Relaxed structures from a DFT study of Pd on Ti's site in BaTiO3 (P4mm)

They can include metastable forms and reference structures, such as a clean host or a free molecule. Learned potentials proposed many of the starting structures, and made any amorphous part.

A periodic cell (Ba26O78PdTi25, charge -1, atomic moments summing to 1 μB), relaxed in r2SCAN with forces of up to 0.15 eV/Å left:
130
Lattice="11.9159 3.972 0 0 11.9159 -4.1134 3.972 0 12.3402" pbc="T T T"
Ti 1.973 9.927 -2.169
Ti 5.94 9.933 -2.158
Ti 9.917 9.927 -2.156
Ti 9.921 13.906 -2.161
O 5.949 7.941 -2.006
O 1.978 7.954 -2.016
O 3.972 9.922 -2.009
O 7.938 9.925 -2.006
O 11.908 9.932 -2.009
O 1.975 11.858 -2.031
O 5.959 11.907 -2.004
O 9.917 11.914 -2.004
O 7.934 13.897 -2.008
O 11.9 13.894 -2.011
O 1.978 1.983 -0.18
Ba 3.938 3.944 -0.026
Ba 7.929 3.968 -0.035
Ba 3.959 7.945 -0.034
Ba 7.928 7.943 -0.033
Ba 11.93 7.919 -0.024
Ba 3.956 11.929 -0.028
Ba 7.93 11.92 -0.026
Ba 11.907 11.917 -0.033
O 5.965 1.981 0.1
O 1.976 5.974 0.097
O 5.943 5.953 0.109
O 9.903 5.957 0.091
O 1.979 9.934 0.116
O 5.944 9.931 0.11
O 9.923 9.927 0.108
O 9.928 13.907 0.108
Ti 1.973 5.956 1.946
Ti 9.911 5.955 1.945
Ti 9.921 9.923 1.949
Ti 5.949 1.98 1.952
Ti 5.938 5.951 1.952
Ti 1.975 9.932 1.959
Ti 5.945 9.926 1.957
Ti 9.919 13.898 1.954
Pd 1.975 1.985 2.05
O 4.02 1.984 2.084
O 1.978 4.03 2.083
O 5.959 3.978 2.105
O 9.908 3.966 2.104
O 3.972 5.966 2.104
O 7.938 5.961 2.1
O 11.845 5.958 2.08
O 1.979 7.944 2.107
O 5.952 7.944 2.099
O 9.911 7.952 2.104
O 3.965 9.928 2.103
O 7.936 9.934 2.1
O 11.902 9.939 2.103
O 5.948 11.908 2.102
O 9.923 11.918 2.101
O 11.913 13.902 2.101
Ba 3.957 3.955 4.087
Ba 7.927 3.967 4.088
Ba 11.914 3.983 4.082
Ba 3.96 7.94 4.083
Ba 7.932 7.94 4.079
Ba 11.913 7.931 4.083
Ba 3.977 11.918 4.092
Ba 7.927 11.922 4.078
Ba 11.909 11.912 4.083
O 5.948 1.984 4.241
O 5.945 5.955 4.22
O 9.918 5.957 4.228
O 5.949 9.909 4.209
O 9.925 9.925 4.224
O 13.892 9.925 4.23
O 9.943 13.898 4.211
O 13.896 13.895 4.228
O 1.971 1.986 4.326
Ti 5.941 1.982 6.107
Ti 5.944 5.96 6.068
Ti 9.918 5.954 6.072
Ti 13.887 5.955 6.141
Ti 5.944 9.931 6.059
Ti 9.915 9.928 6.066
Ti 13.889 9.921 6.072
Ti 9.912 13.895 6.059
Ti 13.889 13.901 6.071
O 3.966 1.985 6.243
O 7.948 1.986 6.213
O 5.949 3.978 6.214
O 9.924 3.972 6.218
O 13.892 3.96 6.248
O 3.963 5.955 6.216
O 7.935 5.956 6.216
O 11.892 5.957 6.244
O 5.949 7.935 6.208
O 9.921 7.944 6.221
O 13.89 7.954 6.25
O 3.966 9.926 6.218
O 7.939 9.925 6.213
O 11.908 9.927 6.22
O 5.951 11.883 6.167
O 9.926 11.911 6.217
O 13.895 11.913 6.225
O 11.919 13.899 6.216
Ba 3.977 3.965 8.206
Ba 7.923 3.958 8.194
Ba 11.899 3.965 8.205
Ba 3.962 7.943 8.193
Ba 7.931 7.943 8.191
Ba 11.896 7.946 8.209
Ba 7.911 11.936 8.202
Ba 11.907 11.914 8.196
O 5.957 1.983 8.301
O 5.948 5.976 8.324
O 9.91 5.955 8.34
O 13.871 5.957 8.328
O 5.949 9.915 8.32
O 9.919 9.931 8.339
O 13.893 9.931 8.343
O 13.895 13.903 8.337
Ti 5.946 1.98 10.242
Ti 5.947 5.952 10.172
Ti 9.914 5.953 10.183
Ti 13.893 5.956 10.185
O 3.932 1.984 10.28
O 7.97 1.981 10.282
O 5.95 4.003 10.281
O 9.921 3.969 10.331
O 13.893 3.971 10.333
O 7.934 5.96 10.333
O 11.898 5.955 10.328
O 13.892 7.943 10.335
Ba 3.987 0.022 12.317

A periodic cell (Ba12O36PdTi11), relaxed in HSE06 with forces of up to 0.17 eV/Å left:
60
Lattice="-3.972 -7.944 -4.1134 3.972 -7.944 4.1134 -7.944 3.972 4.1134" pbc="T T T"
Ti -6.011 -5.967 -2.178
O -1.98 -11.913 -1.997
O -3.975 -9.953 -2.01
O -5.972 -7.967 -2.003
O -1.986 -7.986 -1.999
O -7.92 -5.964 -2.019
O -4.002 -5.973 -2.003
Pd -1.995 -5.97 -2.022
O -1.983 -3.947 -2.002
Ba -3.992 -7.954 -0.054
Ba -3.988 -3.989 -0.057
Ba -8.002 -3.957 -0.025
O -2.001 -13.908 0.132
O -5.967 -9.938 0.139
O -1.991 -9.942 0.138
O -9.932 -5.983 0.134
O -5.972 -5.967 0.139
O -1.993 -5.965 0.093
O -5.953 -1.994 0.124
O -1.985 -1.989 0.125
Ti -2.028 -9.959 1.931
Ti -5.995 -9.942 1.927
Ti -9.955 -5.998 1.933
Ti -6.007 -5.975 1.933
Ti -5.955 -2.009 1.923
Ti -1.993 -1.998 1.914
Ti -2.036 -5.989 1.954
O -5.95 -11.924 2.096
O -1.992 -11.911 2.113
O -7.938 -9.938 2.103
O -3.961 -9.932 2.097
O 0.015 -9.922 2.104
O -5.955 -7.952 2.104
O 1.996 -7.954 2.114
O -1.985 -7.931 2.1
O -7.929 -5.976 2.11
O -3.948 -5.969 2.093
O 0.012 -5.964 2.095
O -5.951 -3.977 2.104
O -1.993 -3.98 2.097
O -7.911 -1.989 2.101
O -3.985 -1.997 2.092
O -5.948 0.009 2.096
Ba -7.914 -11.887 4.103
Ba -7.922 -7.989 4.104
Ba -4.025 -7.985 4.089
Ba -0.019 -7.946 4.06
Ba -7.96 -3.983 4.066
Ba -3.987 -3.982 4.06
Ba -0.023 -3.987 4.062
Ba -7.953 -0.012 4.064
Ba -3.992 -0.008 4.056
O -5.959 -9.941 4.249
O -1.992 -5.962 4.213
O -5.958 -5.948 4.245
O -5.957 -1.991 4.25
Ti -2.044 -5.975 6.033
Ti -6.004 -5.947 6.044
Ti -5.992 -2.002 6.042
O -3.943 -5.956 6.211

A periodic cell (Ba12O36PdTi11, charge -1, net moment 1 μB), relaxed in HSE06 with forces of up to 0.17 eV/Å left:
60
Lattice="-3.972 -7.944 -4.1134 3.972 -7.944 4.1134 -7.944 3.972 4.1134" pbc="T T T"
Ti -5.982 -5.965 -2.175
O -1.985 -11.922 -2.001
O -3.966 -9.954 -2.007
O -5.967 -7.952 -1.995
O -1.992 -8.017 -2.03
O -7.924 -5.964 -2.007
O -4.024 -5.971 -2.021
O -1.988 -3.919 -2.019
Ba -3.994 -7.96 -0.043
Ba -7.991 -3.957 -0.043
Ba -3.972 -3.988 -0.044
O -1.997 -13.905 0.13
O -5.96 -9.928 0.103
O -1.964 -9.935 0.124
O -9.935 -5.988 0.118
O -5.961 -5.94 0.128
O -5.946 -2.003 0.117
O -1.994 -5.97 0.229
O -1.986 -1.998 0.163
Ti -2.02 -9.946 1.932
Ti -9.954 -5.977 1.931
Ti -5.994 -5.972 1.931
Ti -5.973 -2.008 1.925
Ti -6.002 -9.943 2.012
Ti -2.03 -5.986 2.008
Pd -9.938 -1.997 2.041
Ti -2.001 -2.003 1.987
O -1.983 -11.908 2.111
O -3.93 -9.933 2.053
O 0.022 -9.922 2.111
O -1.983 -7.958 2.138
O -5.957 -7.918 2.063
O 1.992 -7.947 2.12
O -7.932 -5.973 2.102
O -3.976 -5.968 2.138
O 0.015 -5.967 2.134
O -5.954 -3.971 2.113
O -1.993 -3.974 2.145
O -7.898 -1.993 2.074
O -3.986 -1.997 2.107
O -5.949 -0.008 2.108
O -5.958 -9.94 3.932
Ba -7.935 -11.896 4.088
Ba -7.931 -7.987 4.081
Ba -4.026 -7.99 4.083
Ba 0 -7.961 4.086
Ba -7.973 -3.976 4.06
Ba -3.983 -3.964 4.083
Ba -0.023 -3.969 4.085
Ba -7.976 -0.012 4.067
Ba -3.976 -0.021 4.068
O -1.991 -5.99 4.233
O -5.971 -5.945 4.245
O -5.994 -1.994 4.247
Ti -2.029 -5.978 6.047
Ti -5.999 -5.961 6.052
Ti -5.998 -1.996 6.051
O -3.948 -5.96 6.222
O -1.98 -4.009 6.171
O -3.991 -1.993 6.17

A periodic cell (Ba12O36PdTi11, charge -2, net moment 2 μB), relaxed in HSE06 with forces of up to 0.16 eV/Å left:
60
Lattice="-3.972 -7.944 -4.1134 3.972 -7.944 4.1134 -7.944 3.972 4.1134" pbc="T T T"
Ti -5.969 -5.954 -2.17
O -1.988 -11.954 -1.984
O -1.987 -8.131 -2.008
O -5.988 -7.945 -1.994
O -7.979 -5.94 -1.984
O -4.153 -5.948 -1.987
Ba -3.983 -7.956 -0.042
Ba -3.958 -3.974 -0.047
Ba -7.976 -3.95 -0.023
O -2.02 -13.893 0.124
O -5.948 -9.922 0.073
O -1.966 -9.948 0.137
O -9.936 -6.004 0.104
O -5.98 -5.938 0.139
O -5.918 -1.993 0.098
O -1.998 -5.969 0.206
O -1.98 -1.966 0.16
Ti -1.985 -9.934 1.946
Ti -9.937 -5.978 1.936
Ti -5.959 -5.959 1.944
Ti -5.953 -1.997 1.923
Ti -5.949 -9.931 2.035
Ti -1.988 -5.97 1.993
Pd -9.933 -1.988 2.043
Ti -1.997 -1.988 2.004
O -5.947 -11.925 2.067
O -2.019 -11.885 2.124
O 1.994 -11.73 2.116
O -3.954 -9.914 2.065
O -0.006 -9.888 2.1
O -1.998 -7.951 2.134
O -5.946 -7.925 2.073
O 1.99 -7.903 2.136
O -7.923 -5.999 2.115
O -3.982 -5.974 2.134
O -0.017 -5.965 2.119
O -5.922 -3.981 2.104
O -1.997 -3.987 2.129
O -7.766 -1.988 2.102
O -3.944 -1.999 2.12
O -0.003 -2.032 2.107
O -5.924 0.012 2.097
O -5.956 -9.929 3.94
Ba -7.955 -3.969 4.05
Ba -7.927 -11.893 4.099
Ba -7.917 -7.973 4.091
Ba -4.002 -7.97 4.094
Ba 0.011 -7.949 4.084
Ba -3.954 -3.957 4.089
Ba -0.014 -3.959 4.09
Ba -7.965 0.002 4.059
Ba -3.955 -0.016 4.085
O -1.989 -5.976 4.234
O -5.961 -5.911 4.229
O -5.96 -1.985 4.251
Ti -1.983 -5.969 6.06
Ti -5.96 -5.938 6.059
Ti -5.955 -1.984 6.061
O -3.947 -5.916 6.225
O -3.99 -1.984 6.184

A periodic cell (Ba12O36PdTi11, charge -3, net moment 1 μB), relaxed in HSE06 with forces of up to 0.10 eV/Å left:
60
Lattice="-3.972 -7.944 -4.1134 3.972 -7.944 4.1134 -7.944 3.972 4.1134" pbc="T T T"
Ti -5.95 -5.949 -2.164
O -1.993 -11.963 -1.984
O -1.984 -8.156 -2.01
O -5.987 -7.932 -2.005
O -7.992 -5.936 -1.977
O -4.169 -5.935 -1.97
Ba -3.951 -7.928 -0.06
O -5.948 -9.908 -0.017
Ba -3.929 -3.991 -0.045
Ba -7.985 -3.933 -0.023
O -2.006 -13.884 0.117
O -1.944 -9.948 0.134
O -9.938 -6.005 0.086
O -5.983 -5.914 0.134
O -5.925 -2.011 0.089
O -1.974 -1.962 0.158
O -2.038 -5.998 0.363
Ti -9.926 -5.973 1.932
Ti -5.945 -5.955 1.948
Ti -5.958 -2.001 1.924
Ti -5.921 -9.921 1.998
O -3.949 -9.914 2.015
Ti -1.965 -9.929 1.955
O -5.948 -7.913 2.02
Pd -9.919 -1.979 2.041
Ti -1.988 -1.992 2.031
O -2.028 -11.88 2.124
O 1.993 -11.702 2.131
O -0.013 -9.886 2.11
O 1.984 -7.893 2.145
O -7.929 -6.009 2.111
Ti -1.964 -5.973 2.087
O -5.925 -3.981 2.107
O -7.745 -1.986 2.106
O -3.941 -1.999 2.111
O 0.003 -2.035 2.096
O -5.923 0.008 2.097
O -2.007 -7.983 2.19
O -4.023 -5.979 2.194
O -0.017 -5.97 2.165
O -1.998 -3.977 2.162
O -5.984 -9.937 3.77
Ba -7.973 -3.948 4.039
Ba -7.91 -11.879 4.098
Ba -7.895 -7.985 4.086
Ba -4.025 -7.989 4.109
Ba 0.026 -7.962 4.103
Ba -3.967 -3.956 4.092
Ba 0.007 -3.955 4.088
Ba -7.986 -0.017 4.056
Ba -3.954 -0.013 4.074
O -5.985 -5.909 4.231
O -5.985 -1.987 4.242
O -2.006 -6.004 4.251
Ti -1.981 -5.965 6.078
Ti -5.956 -5.94 6.071
O -1.973 -4 6.124
Ti -5.934 -1.983 6.061
O -4.016 -1.983 6.127
O -3.956 -5.907 6.234

A periodic cell (Ba12O36PdTi11, charge -4), relaxed in HSE06 with forces of up to 0.31 eV/Å left:
60
Lattice="-3.972 -7.944 -4.1134 3.972 -7.944 4.1134 -7.944 3.972 4.1134" pbc="T T T"
Ti -5.966 -5.886 -2.129
O -6.005 -7.967 -1.973
O -8.008 -5.964 -1.959
O -1.985 -11.981 -1.949
O -1.992 -8.217 -1.928
O -4.231 -5.994 -1.892
O -2.008 -3.643 -1.841
Ba -3.92 -7.899 -0.063
Ba -3.963 -11.886 -0.023
O -5.941 -9.932 -0.009
Ba -7.925 -7.938 -0.015
Ba -3.912 -3.987 -0.047
Ba -11.865 -3.904 0.037
Ba -7.992 -3.898 0.023
O -1.993 -13.878 0.129
O -9.937 -6.002 0.078
O -5.924 -2.011 0.085
O -1.942 -9.981 0.158
O -6.009 -5.929 0.158
O -1.968 -1.909 0.178
O -2.019 -6.02 0.321
Pd -9.853 -1.793 1.762
Ti -9.919 -5.982 1.943
Ti -5.922 -1.942 1.948
Ti -5.902 -9.864 1.992
O -3.95 -9.924 2.034
Ti -1.95 -9.887 1.981
Ti -5.937 -5.908 1.975
Ti -1.979 -1.929 2.039
O -0.03 -9.854 2.123
O -5.942 -7.949 2.053
O -7.924 -6.031 2.126
Ti -1.961 -5.928 2.06
O -5.888 -4.034 2.119
O -2.001 -4.015 2.147
O -0.001 -2.062 2.103
O -3.916 -2.026 2.131
O -5.926 -0.022 2.105
O -2.032 -11.899 2.154
O -2.016 -7.996 2.185
O 1.992 -7.863 2.18
O -4.011 -6.004 2.184
O -0.02 -5.97 2.162
O -7.659 -2.082 2.191
O -5.997 -10.043 3.743
Ba -7.982 -3.927 4.037
Ba -7.995 -0.023 4.046
Ba -7.87 -7.97 4.127
Ba -4.011 -7.963 4.125
Ba 0.023 -7.927 4.111
Ba -3.952 -3.943 4.095
O -2.007 -6.023 4.25
O -5.972 -5.916 4.232
O -5.946 -1.981 4.258
Ti -5.938 -5.885 6.098
Ti -1.972 -5.903 6.095
O -1.963 -4.036 6.102
Ti -5.916 -1.969 6.08
O -4.004 -1.98 6.137
O -3.95 -5.894 6.242

A periodic cell (Ba12O36PdTi11, charge -2), relaxed in HSE06 with forces of up to 0.35 eV/Å left:
60
Lattice="-3.972 -7.944 -4.1134 3.972 -7.944 4.1134 -7.944 3.972 4.1134" pbc="T T T"
Ti -5.929 -5.949 -2.164
O -1.984 -11.921 -1.999
O -3.947 -9.945 -2.012
O -1.977 -8.026 -2.034
O -5.961 -7.92 -2.007
O -7.951 -5.952 -2.002
Pd -1.986 -5.956 -2.042
O -4.044 -5.946 -2.011
O -1.978 -3.891 -2.004
Ba -3.961 -11.902 -0.023
Ba -3.954 -7.926 -0.043
Ba -3.931 -3.983 -0.021
Ba -0.039 -3.985 -0.022
Ba -7.981 -3.946 -0.048
O -1.971 -13.884 0.131
O -1.932 -9.924 0.124
O -9.928 -5.973 0.106
O -5.951 -5.903 0.122
O -5.955 -2.013 0.119
O -1.975 -1.989 0.16
O -2.009 -5.991 0.387
Ti -1.974 -9.924 1.944
Ti -5.952 -5.957 1.933
Ti -9.927 -5.943 1.934
Ti -5.987 -1.997 1.935
Ti -5.945 -9.931 1.983
O -3.936 -9.927 1.997
O -5.959 -7.899 2.007
Ti -1.987 -1.997 2.041
O -1.989 -11.897 2.116
O 0.008 -9.921 2.128
O 1.989 -7.933 2.134
O -7.932 -5.965 2.104
Ti -1.974 -5.971 2.102
O -5.956 -3.962 2.122
O -7.878 -1.984 2.075
O -3.982 -1.989 2.098
O -5.954 -0.007 2.119
O -1.989 -7.991 2.197
O -4.016 -5.962 2.195
O 0.008 -5.966 2.196
O -1.989 -3.965 2.179
O -5.974 -9.93 3.749
Ba -7.921 -11.897 4.088
Ba -7.904 -7.969 4.071
Ba -4.027 -7.986 4.091
Ba 0.028 -7.969 4.111
Ba -3.988 -3.955 4.092
Ba -7.966 -3.949 4.075
O -1.983 -1.956 4.077
Ba -3.967 -0.004 4.064
O -6.017 -1.986 4.242
O -2.003 -6.015 4.259
O -5.983 -5.942 4.261
Ti -5.967 -5.97 6.08
Ti -1.99 -5.969 6.069
O -1.985 -4.013 6.116
Ti -5.959 -1.982 6.05
O -4.024 -1.985 6.119
O -3.961 -5.948 6.24

A periodic cell (Ba12O36PdTi11), relaxed in DD-RSH-CAM with forces of up to 0.21 eV/Å left:
60
Lattice="-3.972 -7.944 -4.1134 3.972 -7.944 4.1134 -7.944 3.972 4.1134" pbc="T T T"
Ti -6.022 -5.966 -2.183
O -1.982 -11.913 -2.001
O -3.973 -9.953 -2.015
O -5.97 -7.962 -2.007
O -1.988 -7.982 -1.997
O -7.915 -5.961 -2.018
O -3.992 -5.969 -1.999
Pd -1.987 -5.966 -2.009
O -1.984 -3.946 -1.997
Ba -3.988 -7.95 -0.068
Ba -3.988 -3.992 -0.064
Ba -8.005 -3.948 -0.018
O -2.001 -13.906 0.14
O -5.966 -9.938 0.134
O -1.993 -9.946 0.144
O -9.931 -5.981 0.148
O -5.974 -5.969 0.145
O -1.993 -5.968 0.115
O -5.954 -1.995 0.129
O -1.986 -1.985 0.133
Ti -2.035 -9.959 1.925
Ti -5.999 -9.944 1.908
Ti -9.958 -6.007 1.932
Ti -6.014 -5.979 1.927
Ti -2.043 -5.989 1.947
Ti -5.95 -2.013 1.916
Ti -1.997 -1.997 1.912
O -5.946 -11.919 2.092
O -1.992 -11.909 2.108
O -7.926 -9.937 2.097
O -3.96 -9.931 2.093
O 0.021 -9.922 2.1
O -5.951 -7.955 2.099
O 1.992 -7.951 2.11
O -1.987 -7.928 2.099
O -7.927 -5.978 2.107
O -3.945 -5.972 2.094
O 0.022 -5.966 2.093
O -5.95 -3.979 2.101
O -1.993 -3.977 2.095
O -7.906 -1.992 2.108
O -3.983 -1.998 2.091
O -5.946 0.008 2.094
Ba -7.961 -0.014 4.049
Ba -7.913 -11.878 4.101
Ba -7.916 -7.998 4.104
Ba -4.033 -7.993 4.1
Ba -0.021 -7.947 4.058
Ba -7.967 -3.983 4.052
Ba -3.992 -3.986 4.057
Ba -0.024 -3.991 4.053
Ba -3.995 -0.008 4.052
O -1.992 -5.962 4.228
O -5.959 -9.941 4.285
O -5.959 -5.95 4.256
O -5.955 -1.992 4.259
Ti -2.05 -5.977 6.027
Ti -6.005 -5.936 6.046
Ti -5.992 -2.003 6.041
O -3.937 -5.954 6.21

A periodic cell (Ba12O36PdTi11, charge -1, net moment 1 μB), relaxed in DD-RSH-CAM with forces of up to 0.21 eV/Å left:
60
Lattice="-3.972 -7.944 -4.1134 3.972 -7.944 4.1134 -7.944 3.972 4.1134" pbc="T T T"
Ti -5.988 -5.966 -2.178
O -1.985 -11.922 -2
O -3.96 -9.955 -2.006
O -1.992 -8.016 -2.03
O -5.966 -7.949 -1.995
O -7.922 -5.964 -2.009
O -4.021 -5.969 -2.022
O -1.988 -3.919 -2.02
Ba -3.967 -3.99 -0.053
Ba -3.998 -7.964 -0.049
Ba -7.996 -3.957 -0.042
O -1.999 -13.907 0.14
O -5.958 -9.929 0.107
O -1.959 -9.935 0.134
O -9.937 -5.991 0.131
O -5.96 -5.937 0.137
O -5.941 -2.003 0.127
O -1.991 -5.968 0.234
O -1.985 -1.998 0.182
Ti -2.026 -9.946 1.928
Ti -9.957 -5.98 1.926
Ti -5.997 -5.973 1.928
Ti -5.971 -2.01 1.92
Ti -6.016 -9.946 2.022
Ti -2.034 -5.986 2.006
Pd -9.937 -1.997 2.037
Ti -2.004 -2.005 1.989
O -1.983 -11.908 2.11
O -3.916 -9.933 2.057
O 0.032 -9.922 2.11
O -1.982 -7.955 2.139
O -5.956 -7.909 2.062
O 1.991 -7.948 2.12
O -7.929 -5.971 2.1
O -3.97 -5.968 2.137
O 0.02 -5.967 2.134
O -5.951 -3.967 2.11
O -1.992 -3.973 2.146
O -7.898 -1.993 2.074
O -3.983 -1.997 2.109
O -5.948 -0.009 2.103
O -5.956 -9.939 3.902
Ba -7.978 -3.973 4.05
Ba -7.937 -11.899 4.09
Ba -7.934 -7.988 4.081
Ba -4.033 -7.992 4.085
Ba 0.003 -7.963 4.083
Ba -3.984 -3.959 4.084
Ba -0.028 -3.963 4.084
Ba -7.979 -0.01 4.058
Ba -3.976 -0.024 4.069
O -1.992 -5.993 4.235
O -5.972 -5.942 4.254
O -5.997 -1.993 4.258
Ti -6.003 -5.957 6.044
Ti -2.035 -5.98 6.037
Ti -6.003 -1.995 6.051
O -3.943 -5.961 6.217
O -1.98 -4.017 6.169
O -3.991 -1.993 6.171

A periodic cell (Ba12O36PdTi11, charge -2, net moment 2 μB), relaxed in DD-RSH-CAM with forces of up to 0.13 eV/Å left:
60
Lattice="-3.972 -7.944 -4.1134 3.972 -7.944 4.1134 -7.944 3.972 4.1134" pbc="T T T"
Ti -5.968 -5.956 -2.172
O -1.988 -11.958 -1.98
O -1.987 -8.141 -2.005
O -5.99 -7.948 -1.993
O -7.983 -5.941 -1.984
O -4.164 -5.949 -1.992
Ba -3.96 -3.973 -0.055
Ba -3.989 -7.961 -0.045
Ba -7.978 -3.949 -0.026
O -2.027 -13.896 0.132
O -5.947 -9.924 0.091
O -1.965 -9.949 0.149
O -9.937 -6.008 0.116
O -5.98 -5.937 0.146
O -5.911 -1.991 0.106
O -1.994 -5.965 0.209
O -1.979 -1.967 0.175
Ti -1.987 -9.937 1.946
Ti -9.941 -5.976 1.933
Ti -5.962 -5.958 1.94
Ti -5.954 -1.998 1.92
Ti -5.953 -9.932 2.04
Ti -1.99 -5.969 1.989
Pd -9.933 -1.988 2.044
Ti -2 -1.987 1.995
O -5.945 -11.93 2.07
O -2.02 -11.883 2.124
O 1.993 -11.718 2.117
O -3.946 -9.914 2.069
O -0.005 -9.884 2.098
O -5.942 -7.917 2.075
O -1.997 -7.946 2.131
O 1.988 -7.902 2.138
O -7.919 -6 2.114
O -3.978 -5.973 2.13
O -0.018 -5.965 2.115
O -5.916 -3.982 2.1
O -1.996 -3.988 2.128
O -7.755 -1.988 2.102
O -3.938 -2 2.124
O -0.002 -2.033 2.109
O -5.921 0.013 2.094
O -5.955 -9.929 3.923
Ba -7.953 -3.971 4.043
Ba -7.927 -11.893 4.091
Ba -7.919 -7.974 4.083
Ba -4.004 -7.97 4.089
Ba 0.01 -7.948 4.078
Ba -3.953 -3.953 4.09
Ba -0.017 -3.957 4.087
Ba -7.961 0.006 4.053
Ba -3.954 -0.02 4.088
O -1.989 -5.976 4.241
O -5.96 -5.907 4.232
O -5.961 -1.986 4.263
Ti -5.963 -5.939 6.044
Ti -1.984 -5.97 6.055
Ti -5.956 -1.983 6.061
O -3.946 -5.915 6.223
O -3.994 -1.984 6.189

A periodic cell (Ba12O36PdTi11, charge -3, net moment 1 μB), relaxed in DD-RSH-CAM with forces of up to 0.14 eV/Å left:
60
Lattice="-3.972 -7.944 -4.1134 3.972 -7.944 4.1134 -7.944 3.972 4.1134" pbc="T T T"
Ti -5.961 -5.949 -2.165
O -1.991 -11.966 -1.983
O -1.983 -8.179 -2.01
O -5.991 -7.933 -2.002
O -7.997 -5.936 -1.979
O -4.19 -5.936 -1.972
Ba -3.948 -7.925 -0.066
Ba -3.927 -3.996 -0.053
Ba -3.965 -11.895 -0.025
O -5.945 -9.908 -0.013
Ba -7.987 -3.93 -0.023
O -2.012 -13.885 0.127
O -1.943 -9.95 0.147
O -9.939 -6.012 0.091
O -5.985 -5.915 0.144
O -5.917 -2.011 0.094
O -1.973 -1.961 0.175
O -2.026 -5.992 0.376
Ti -9.928 -5.984 1.926
Ti -5.947 -5.957 1.944
Ti -5.95 -2.003 1.918
Ti -5.925 -9.921 1.991
O -3.949 -9.912 2.013
Ti -1.97 -9.929 1.954
O -5.947 -7.911 2.018
Pd -9.923 -1.981 2.044
Ti -1.988 -1.993 2.031
O -2.031 -11.878 2.125
O 1.994 -11.68 2.131
O -0.014 -9.88 2.108
O 1.986 -7.89 2.148
O -7.927 -6.014 2.109
Ti -1.968 -5.974 2.091
O -5.921 -3.982 2.104
O -7.726 -1.987 2.103
O -3.938 -2 2.115
O 0.004 -2.04 2.096
O -5.92 0.01 2.092
O -2.006 -7.982 2.192
O -4.023 -5.98 2.193
O -0.016 -5.969 2.169
O -1.997 -3.976 2.167
O -5.974 -9.935 3.753
Ba -7.979 -3.946 4.028
Ba -7.991 -0.019 4.046
Ba -7.907 -11.875 4.099
Ba -7.893 -7.989 4.087
Ba -4.028 -7.992 4.107
Ba 0.027 -7.963 4.102
Ba -3.967 -3.955 4.09
Ba -3.953 -0.014 4.073
O -5.985 -5.903 4.236
O -2.002 -6 4.254
O -5.984 -1.987 4.255
Ti -1.985 -5.965 6.072
Ti -5.962 -5.931 6.063
O -1.972 -4.001 6.122
Ti -5.938 -1.984 6.061
O -4.017 -1.983 6.128
O -3.954 -5.902 6.229

A periodic cell (Ba12O36PdTi11, charge -4), relaxed in DD-RSH-CAM:
60
Lattice="-3.972 -7.944 -4.1134 3.972 -7.944 4.1134 -7.944 3.972 4.1134" pbc="T T T"
Ti -5.984 -5.885 -2.127
O -6.01 -7.969 -1.969
O -8.012 -5.96 -1.959
O -1.983 -11.985 -1.95
O -1.988 -8.248 -1.936
O -4.262 -5.983 -1.88
Ba -3.916 -7.895 -0.077
Ba -3.903 -3.992 -0.059
Ba -3.963 -11.887 -0.027
O -5.937 -9.932 -0.008
Ba -11.868 -3.897 0.042
Ba -7.996 -3.896 0.024
O -2.002 -13.876 0.144
O -9.939 -6.011 0.084
O -5.918 -2.012 0.089
O -1.94 -9.981 0.175
O -6.012 -5.927 0.167
O -1.97 -1.908 0.2
O -2.013 -6.014 0.346
Pd -9.866 -1.8 1.756
Ti -9.923 -6.005 1.937
Ti -5.91 -1.942 1.936
Ti -5.9 -9.856 1.98
O -3.945 -9.916 2.027
Ti -1.951 -9.887 1.982
O -5.939 -7.943 2.048
Ti -5.939 -5.906 1.969
Ti -1.979 -1.93 2.043
O -0.026 -9.849 2.119
O -7.92 -6.037 2.125
Ti -1.962 -5.932 2.073
O -5.886 -4.033 2.112
O -0.002 -2.068 2.105
O -3.918 -2.027 2.133
O -5.916 -0.022 2.095
O -2.038 -11.894 2.155
O -2.015 -7.994 2.186
O 1.997 -7.863 2.184
O -4.01 -6.005 2.183
O -0.016 -5.974 2.169
O -2.003 -4.018 2.157
O -7.632 -2.074 2.192
O 1.97 -11.56 2.271
O -5.987 -10.04 3.724
Ba -7.993 -3.921 4.02
Ba -8.006 -0.032 4.031
Ba -7.875 -7.979 4.129
Ba -4.011 -7.967 4.128
Ba 0.026 -7.927 4.107
Ba -3.95 -3.943 4.092
Ba -3.953 0.001 4.09
O -5.973 -5.912 4.24
O -2.003 -6.022 4.254
O -5.945 -1.984 4.275
Ti -5.94 -5.872 6.091
Ti -1.976 -5.905 6.088
O -1.96 -4.039 6.1
Ti -5.918 -1.973 6.08
O -4.005 -1.976 6.138
O -3.943 -5.889 6.236
